Calculated properties

β-NaFeO2-type SnMgN$_2$ by HSE => computed band gap 2.3 eV [experimental value: SnMgN2 (alloy, Fm-3m): band gap = 2.3 eV]
Ga2SiSe [I-42d] by r²SCAN => computed band gap 1.4 eV
tetragonal Zn$_2$HgMgS$_4$ [#121] by HSE => computed band gap 2.7 eV
monoclinic Ti$_{12}$Zr$_4$CdBa$_{15}$O$_{48}$ [#8] by HSE => computed band gap 4.2 eV
monoclinic Ag$_4$TeS$_5$ [#8] by HSE => computed band gap 1.3 eV
orthorhombic Cu$_2$Tl$_2$GeTe$_4$ [#72] by HSE => computed band gap 0.0 eV
trigonal In$_{36}$NiTe$_{17}$Se$_{18}$ [#156] by HSE => computed band gap 0.9 eV
tetragonal Al$_2$Ca$_3$O$_6$ [#139] by evGW0 => computed band gap 5.5 eV
monoclinic C$_6$H$_8$N$_4$ [#14] by HSE => computed band gap 4.2 eV
Sm₂CuS [Cmcm, no. 63] by r²SCAN (remark: 4f levels left out) => computed band gap 0.0 eV
monoclinic Cd$_2$HgS$_3$ [#9] by DD-r²SCANH with spin-orbit coupling => computed band gap 1.8 eV
rhombohedral Ti$_4$ZrN$_2$ [#166] by r²SCAN => computed band gap 0.0 eV
monoclinic Ge$_5$SeS$_4$ [#14] by r²SCAN+rVV10 => computed band gap 1.2 eV
monoclinic Hf$_3$LiAs$_4$ [#13] by r²SCAN => computed band gap 0.0 eV
double perovskite IrMgLa$_2$O$_6$ by r²SCAN => computed band gap 0.1 eV
orthorhombic ZnLaCsTe$_3$ [#63] by HSE => computed band gap 2.3 eV [experimental value: band gap = 2.12 eV (orthorhombic, approximate)]
LaCuW2O8 [P-1] by HSE => computed band gap 2.7 eV
BaZrF6 [Cmme] by HSE => computed band gap 8.7 eV
orthorhombic SnBa$_4$SiS$_8$ [#26] by HSE => computed band gap 3.3 eV
Zn16GeSi15As16P16 [C2] by r²SCANh => computed band gap 1.9 eV
Al5As3S3 [Cm] by HSE => computed band gap 2.4 eV
Y3GaO6 [Cmc21] by DD-r²SCANH with spin-orbit coupling => computed band gap 6.6 eV [experimental value: band gap = 5.49 eV (powder, UV-visible absorption)]
monoclinic SnCd$_7$Ag$_{16}$Si$_8$S$_{32}$ [#8] by HSEsol => computed band gap 2.0 eV
Cs4BaCl6 [R-3c] by HSE => computed band gap 6.3 eV
monoclinic InSbSe [#11] by r²SCAN+rVV10 => computed band gap 0.7 eV
stannite-type ZnCu$_2$SiSe$_4$ by HSE => computed band gap 1.6 eV [experimental value: ZnCu2SiSe4 (orthorhombic, wurtzite-derived, Pmn21): band gap = 2.2 eV]
tetragonal NbON [#109] by HSE => computed band gap 2.1 eV [experimental value: NbON (P21/c): band gap = 2.1 eV (film)]
triclinic RuTi$_{12}$Zr$_3$Ba$_{16}$O$_{48}$ [#1] by HSEsol => computed band gap 1.9 eV
tetragonal W$_{54}$N [#123], spin-paired calculation by r²SCAN => computed band gap 0.0 eV
orthorhombic Ag$_2$SeO$_4$ [#70] by HSEsol => computed band gap 2.2 eV
cubic Ti$_7$ZrN$_8$ [#225] by GGA-PBEsol => computed band gap 0.0 eV
rhombohedral Ti$_7$GaZn$_8$F$_{48}$ [#148] by r²SCAN0 => computed band gap 1.1 eV